With HSE, we obtain for dinickel orthosilicate olivine a largest local moment of 1.73 μ_B, a saturation magnetization of 0.00 T and an energy gain of the FM state over the most stable alternative spin configuration of -3 meV per magnetic atom. In experiments on it, the ordered moment is 2.08 μB (for Ni, the larger of two sites' moments, at 2 K, by neutron diffraction, on a powder).

Calculations on FeIr2 [Immm, #71] (pH: 0) with a Pourbaix diagram (r2SCAN, with tabulated energies of ions and oxides) yield an aqueous decomposition free energy ΔG_pbx at 0.3 V and pH 0 of 0.59 eV per atom, a proportion of atoms other than O and H forming aqueous or gaseous species at 0.3 V and pH 0 of 33 % and a PBR based on oxygen-containing solid products (pH 0, 0.3 V) of 0.0.

With DD-RSH-CAM with spin-orbit coupling, we obtain for Ba2ZnN2 [I4/mmm] a computed bandgap of 1.59 eV.

Calculations on niobium(IV) telluride [P63/mmc, #194] with r2SCAN+D4 (remark: the magnetic order is undecided) yield a magnetic moment per atom of 0.30 Bohr magnetons per atom.

Calculations on the (10-11) surface of Fe4Co3 [R-3m] with r²SCAN yield a specific surface energy of 2.76 J m⁻².

With r2SCAN+rVV10, we obtain for Sr3In3Al [Imm2] a Wulff-averaged surface energy of 0.663 J m⁻², an area fraction of the dominant facet family in the Wulff shape of 34 %, a flatness of the minimum-surface-energy crystal shape of 1.3, an equilibrium crystal shape (ECS) elongation of 1.2, a sphericity of the equilibrium crystal shape of 0.89 and a formation energy E_f of 5 nm NPs of -0.306 eV per atom.

Calculations on ordered Ag2Mg0.875Zn0.125GeO4(213) [I-4, #82] with r²SCAN (remark: perhaps lowered by a distortion) yield a specific surface energy of 0.97 J m⁻².

With r2SCAN+rVV10, we obtain for Cd3TeSe2 [Fdd2, #43] a density ρ of 5.68 g/cm³, an energy relative to the most stable decomposition products of 8 meV atom⁻¹ and a cohesive energy of 2.62 eV per atom.

With the study of doping limits (r2SCAN, against HSE06's band edges), we obtain for KLiCdO2 [C2/m, #12] an n-type doping limit (E_CBM − E_F) of 0.184 eV and a p-type doping limit relative to the valence band maximum of 0.50 eV.

With r²SCAN, we obtain for LaAg2Si2 [I4/mmm, #139] a density ρ of 6.90 g/cm³, an energy relative to the most stable decomposition products of -26 meV atom⁻¹, a cohesive energy of 4.29 eV per atom and a density of states at the Fermi level of 0.25 per eV per atom.

With r²SCAN, we obtain for interstitial Ni in Mo8Ga41 [R-3, #148] an E_bind (single Ni interstitial) of 1.00 eV, an excess volume of the cell with one added Ni atom over the pristine cell of 8.8 Å^3 and a Ni-induced change in net cell magnetic moment (one atom added) of 0.00 μ_B.

Calculations on Hf2MoTl [P4/mmm, #123] with GGA-PBEsol yield a magnetic moment per atom of 0.00 Bohr magnetons per atom.

With r2SCAN+rVV10, we obtain for m-lithium zirconium oxide(10-1) a valence band maximum below the vacuum level of 5.35 eV.

Calculations on CuCd2GaTe4 [I-42m, #121] with r2SCAN+rVV10 (remark: no self-trapped carrier was found) yield a self-trapping energy E_ST of a hole of 0.00 eV.

Calculations on the (131) surface of LaAu4Ge2 [Cmmm] with r²SCAN yield a specific surface energy of 0.78 J m⁻².

Calculations on lutetium tetraboride [P4/mbm, #127] with r2SCAN+rVV10 yield a density ρ of 7.47 g/cm³, an energy relative to the most stable decomposition products of -88 meV atom⁻¹, a cohesive energy of 6.57 eV per atom and a density of states at the Fermi level of 0.09 per eV per atom. In the lab, LuB4 (P4/mbm) shows a density of 7.52 g/cm³ (tetragonal).

Calculations on orthorhombic praseodymium orthochromite with r2SCAN+rVV10 yield an electron band mass of 1.07 mₑ.

With DD-r2SCANH with spin-orbit coupling, we obtain for SrTiSi2O7 [Cmcm, #63] a lowest direct band-to-band transition energy minus band gap in DD-r2SCANH of 0.08 eV.

Calculations on CaZrSi2O7 [C2] with HSE yield a computed bandgap of 6.60 eV.

With r²SCAN, we obtain for La2ReO5 [I4/m, #87] a heat of formation of -3.07 eV per atom.

Calculations on Ga2BiP [P-4m2, #115] with HSE yield a computed bandgap of 0.00 eV.

Calculations on zircon-type holmium(III) phosphate with r²SCAN yield a high-frequency dielectric constant ε_∞ (r2SCAN) of 3.11.

Calculations on Zr7Pd16Ga8Sn [Fm-3m, #225] with GGA-PBEsol yield a magnetic moment per atom of 0.00 Bohr magnetons per atom.

With HSE, we obtain for K4GeSe4 [P-43n, #218] a computed min. direct gap of 3.23 eV and a computed band gap including spin-orbit coupling of 3.18 eV. When K4GeSe4 (cubic) is measured, the band gap is 2.46 eV.

Calculations on the (012) surface of Ni4GeSi3 [P21/m] with r²SCAN (remark: on (012), next to Si) yield a r²SCAN co-adsorption energy of adjacent H2S fragments of -1.86 eV.

With GGA-PBEsol, we obtain for NaCl-type lanthanum monoantimonide a mean atomic volume of 33.6 Å3/atom. Experiment gives LaSb (Fm-3m) a volume of 34.17 Å³/atom (diffraction).

With r²SCAN, we obtain for LaCo2 [P6/mmm, #191] a largest local moment of 1.71 μ_B, a saturation magnetization of 0.00 T, a modulus of the electron spin polarization P(E_F) of 0.00 % and an energy gain of the FM state over the most stable alternative spin configuration of -58 meV per magnetic atom.

With r2SCAN+rVV10, we obtain for α-germanium(II) sulfide a bulk modulus of 31 GPa. As measured, GeS (Pnma) has a bulk modulus of 40.7 GPa (alpha-SnS type).

Calculations on interstitial Al in Y4ZnSi3 [Pmm2, #25] with r²SCAN (remark: with one Zn atom pushed out of its site, with the framework broken) yield an E_bind (single Al interstitial) of -1.04 eV.

Calculations on MgRhSi(102) [Pnma, #62] with r²SCAN yield a specific surface energy of 1.39 J m⁻².

With r2SCAN+U, we obtain for WMoO4 [Cmmm] a mean atomic volume of 11.8 Å3/atom.

With DD-r2SCANH with spin-orbit coupling, we obtain for Rb2LiAlH6 [P-3m1, #164] a lowest direct band-to-band transition energy minus band gap in DD-r2SCANH of 0.16 eV.